DFT results

## RuY₂LiO₆ (space group C2/m, no. 12)
HSE06 results
lattice constant a: 9.559 Å
lattice constant b: 5.344 Å
lattice constant c: 5.364 Å
density: 5.568 g/cm³
mean distance to the nearest neighbour: 1.994 Å
β of the conventional cell: 123.8 °

## Cu2CdHfSe4 (space group I-42m)
HSE06 results
lattice constant a: 5.881 Å
lattice constant c: 11.45 Å
density: 6.154 g/cm³
mean distance to the nearest neighbour: 2.496 Å
shortest distance from Se to its first shell of neighbours: 2.465 Å
longest distance from Se to its first shell of neighbours: 2.658 Å

## PdCo₄Pt (space group P3m1, no. 156)
PBEsol results
lattice constant a: 2.603 Å
lattice constant c: 12.41 Å
density: 12.24 g/cm³
mean distance to the nearest neighbour: 2.469 Å

## TiCuBaH₆ (space group F4̄3m, no. 216), uniaxial strain ε = +0.5% along [111]
PBEsol results
lattice constant a: 7.546 Å
density: 3.938 g/cm³
mean distance to the nearest neighbour: 1.935 Å
shortest distance from H to its first shell of neighbours: 1.827 Å
longest distance from H to its first shell of neighbours: 1.955 Å
mean transverse strain: -0.371 %

## Sn₃TiSSe₇ (space group P3m1, no. 156), under 4 GPa
r2SCAN+D3(BJ) results
lattice constant a: 3.686 Å
lattice constant c: 23.03 Å
density: 6.058 g/cm³
mean distance to the nearest neighbour: 2.622 Å
shortest distance from Sn to its first shell of neighbours: 2.570 Å
longest distance from Sn to its first shell of neighbours: 2.663 Å

## ReSTe (space group F4̄3m, no. 216)
r²SCAN results
lattice constant a: 10.14 Å
density: 8.825 g/cm³
mean distance to the nearest neighbour: 2.494 Å
shortest distance from Re to its first shell of neighbours: 2.331 Å
longest distance from Re to its first shell of neighbours: 2.331 Å
measured: a = 10.057 Å (diffraction)

## ZnCd₂Mg₂Te₅ (space group R3m, no. 160)
r²SCAN results
lattice constant a: 4.214 Å
lattice constant c: 51.82 Å
density: 6.107 g/cm³
mean distance to the nearest neighbour: 2.963 Å

## MAX-phase InZr₂N, +0.8% (0001) biaxial strain
r²SCAN results
lattice constant a: 3.319 Å
lattice constant c: 14.79 Å
density: 7.322 g/cm³
mean distance to the nearest neighbour: 2.490 Å
shortest distance from N to its first shell of neighbours: 2.280 Å
longest distance from N to its first shell of neighbours: 2.280 Å
measured: unstrained InZr2N (MAX phase, P63/mmc): a = 3.27, c = 14.83 Å; unstrained InZr2N (P63/mmc): density 7.53 g/cm³ (theoretical density from lattice parameters)

## tetragonal Ru₂Sr₃O₇
r²SCAN results
lattice constant a: 3.939 Å
lattice constant c: 20.30 Å
density: 6.084 g/cm³
mean distance to the nearest neighbour: 2.121 Å
shortest distance from Sr to its first shell of neighbours: 2.443 Å
longest distance from Sr to its first shell of neighbours: 2.796 Å
measured: a = 3.887, c = 20.732 Å (295 K, powder X-ray diffraction)

## Zr2Si (space group I4/mcm), -2.4% uniaxial strain along [110]
r²SCAN results
lattice constant a: 6.572 Å
lattice constant c: 5.325 Å
density: 6.084 g/cm³
mean distance to the nearest neighbour: 2.763 Å
shortest distance from Zr to its first shell of neighbours: 2.791 Å
longest distance from Zr to its first shell of neighbours: 3.551 Å
measured: unstrained Zr2Si (Al2Cu type, I4/mcm): density 6.04 g/cm³; unstrained Zr2Si (CuAl2 type (C16), I4/mcm): a = 6.612, c = 5.294 Å (X-ray diffraction)

## PtNiCu2Al6 (space group P3m1), +1% biaxial strain in the (0001) plane
r²SCAN results
lattice constant a: 4.177 Å
lattice constant c: 9.879 Å
density: 6.037 g/cm³
mean distance to the nearest neighbour: 2.435 Å
shortest distance from Pt to its first shell of neighbours: 2.501 Å
longest distance from Pt to its first shell of neighbours: 2.861 Å

## AlCu₂Ag (space group Pm, no. 6), uniaxial strain ε = -1.2% along [010]
r²SCAN results
lattice constant a: 4.578 Å
lattice constant b: 2.746 Å
lattice constant c: 8.930 Å
density: 7.886 g/cm³
mean distance to the nearest neighbour: 2.586 Å
shortest distance from Cu to its first shell of neighbours: 2.540 Å

## BaPtGe (space group P213)
r²SCAN results
lattice constant a: 6.790 Å
density: 8.593 g/cm³
mean distance to the nearest neighbour: 2.693 Å
shortest distance from Ge to its first shell of neighbours: 2.442 Å
longest distance from Ge to its first shell of neighbours: 2.442 Å
measured: a = 6.747 Å (chiral cubic, single crystal, 300 K, x-ray diffraction)

## C4H12Br4FeAs (space group F-43m)
HSE06+D3 results
lattice constant a: 11.17 Å
density: 2.433 g/cm³
mean distance to the nearest neighbour: 1.411 Å
shortest distance from H to its first shell of neighbours: 1.089 Å
longest distance from H to its first shell of neighbours: 1.089 Å

## In₅CuPd₄ (space group P3m1, no. 156), -1% (0001) biaxial strain
r²SCAN results
lattice constant a: 3.197 Å
lattice constant c: 20.95 Å
density: 9.522 g/cm³
mean distance to the nearest neighbour: 2.724 Å
shortest distance from In to its first shell of neighbours: 2.706 Å
longest distance from In to its first shell of neighbours: 2.785 Å

## Si3Ge5O16 (space group P1), at 3 GPa
r²SCAN results
lattice constant a: 7.162 Å
lattice constant b: 7.223 Å
lattice constant c: 7.318 Å
density: 4.015 g/cm³
mean distance to the nearest neighbour: 1.656 Å
shortest distance from Si to its first shell of neighbours: 1.599 Å

## PdCs₂F₃Br (space group Amm2, no. 38)
HSE06 results
lattice constant a: 4.169 Å
lattice constant b: 10.71 Å
lattice constant c: 8.582 Å
density: 4.413 g/cm³
mean distance to the nearest neighbour: 2.349 Å
shortest distance from Pd to its first shell of neighbours: 1.970 Å

## SrBaPBr (space group R3m, no. 160)
r²SCAN results
lattice constant a: 4.578 Å
lattice constant c: 22.95 Å
density: 4.016 g/cm³
mean distance to the nearest neighbour: 3.154 Å

## Mg2Pt2ZnIn (space group P-4m2), at 4 GPa
r²SCAN results
lattice constant a: 4.312 Å
lattice constant c: 6.134 Å
density: 9.013 g/cm³
mean distance to the nearest neighbour: 2.633 Å
shortest distance from Zn to its first shell of neighbours: 2.605 Å
longest distance from Zn to its first shell of neighbours: 2.605 Å

## Zn₂Au₂LaCd (space group P3̄m1, no. 164), uniaxial strain ε = +1.5% along [112̄0]
r²SCAN results
lattice constant a: 4.504 Å
lattice constant c: 7.038 Å
density: 10.32 g/cm³
mean distance to the nearest neighbour: 2.763 Å
shortest distance from La to its first shell of neighbours: 3.238 Å
longest distance from La to its first shell of neighbours: 3.519 Å

## Ga₂Co₃Ni₃ (space group Pmmm, no. 47), +1.2% (001) biaxial strain
PBEsol results
lattice constant a: 3.502 Å
lattice constant b: 3.655 Å
lattice constant c: 6.955 Å
density: 9.183 g/cm³
mean distance to the nearest neighbour: 2.457 Å
shortest distance from Ga to its first shell of neighbours: 2.458 Å

## Ta₂TiGe₆ (space group C222, no. 21)
r²SCAN results
lattice constant a: 4.935 Å
lattice constant b: 8.573 Å
lattice constant c: 6.765 Å
density: 9.810 g/cm³
mean distance to the nearest neighbour: 2.656 Å
shortest distance from Ge to its first shell of neighbours: 2.648 Å

## In₂Ge₃S₃Te₃ (space group R3m, no. 160)
r2SCAN+rVV10 results
lattice constant a: 3.987 Å
lattice constant c: 60.08 Å
density: 5.580 g/cm³
mean distance to the nearest neighbour: 2.693 Å

## Sn₅MgO₆ (space group P4mm, no. 99)
rev-vdW-DF2 results
lattice constant a: 3.865 Å
lattice constant c: 14.40 Å
density: 5.511 g/cm³
mean distance to the nearest neighbour: 2.178 Å
shortest distance from Sn to its first shell of neighbours: 2.228 Å
longest distance from Sn to its first shell of neighbours: 2.267 Å

## Ni₃KF₁₀ (space group I4̄2m, no. 121)
PBE+U results
lattice constant a: 7.476 Å
lattice constant c: 10.58 Å

## TaSn₂TiSe₃S₅ (space group Pm, no. 6)
r2SCAN+D3(BJ) results
lattice constant a: 5.958 Å
lattice constant b: 3.573 Å
lattice constant c: 12.94 Å
density: 5.205 g/cm³
mean distance to the nearest neighbour: 2.506 Å
β of the conventional cell: 90.28 °

## Al₃InSb₂As₂ (space group R3m, no. 160), -2.25% (0001) biaxial strain
HSE06 results
lattice constant a: 4.152 Å
lattice constant c: 42.46 Å
density: 4.630 g/cm³
mean distance to the nearest neighbour: 2.542 Å
shortest distance from Al to its first shell of neighbours: 2.463 Å
longest distance from Al to its first shell of neighbours: 2.663 Å

## NiPd₂CoGe₈ (space group C2, no. 5)
r²SCAN results
lattice constant a: 5.884 Å
lattice constant b: 11.18 Å
lattice constant c: 5.810 Å
density: 7.919 g/cm³
mean distance to the nearest neighbour: 2.510 Å
β of the conventional cell: 90.13 °

## InScY₆N₈ (space group P2/m, no. 10), -1% (100) biaxial strain
r²SCAN results
lattice constant a: 5.962 Å
lattice constant b: 3.381 Å
lattice constant c: 11.13 Å
density: 6.046 g/cm³
mean distance to the nearest neighbour: 2.375 Å
shortest distance from Sc to its first shell of neighbours: 2.310 Å

## Hg3Zn5S6Te2 (space group P3m1)
r²SCAN results
lattice constant a: 4.077 Å
lattice constant c: 26.79 Å
density: 5.926 g/cm³
mean distance to the nearest neighbour: 2.421 Å
shortest distance from S to its first shell of neighbours: 2.301 Å
longest distance from S to its first shell of neighbours: 2.557 Å

## Al₂CoIr (space group P4/mmm, no. 123), +3% (001) biaxial strain
r²SCAN results
lattice constant a: 3.018 Å
lattice constant c: 5.682 Å
density: 9.790 g/cm³
mean distance to the nearest neighbour: 2.542 Å
shortest distance from Co to its first shell of neighbours: 2.520 Å
longest distance from Co to its first shell of neighbours: 2.520 Å

## Au₃Zr (space group Pmmn, no. 59), -1.5% (010) biaxial strain
r²SCAN results
lattice constant a: 4.768 Å
lattice constant b: 6.271 Å
lattice constant c: 4.842 Å
density: 15.65 g/cm³
mean distance to the nearest neighbour: 2.859 Å
shortest distance from Au to its first shell of neighbours: 2.853 Å
measured: Au3Zr (Pmmn): a = 4.802 Å (polycrystal, X-ray Rietveld refinement, on the paper's own axes)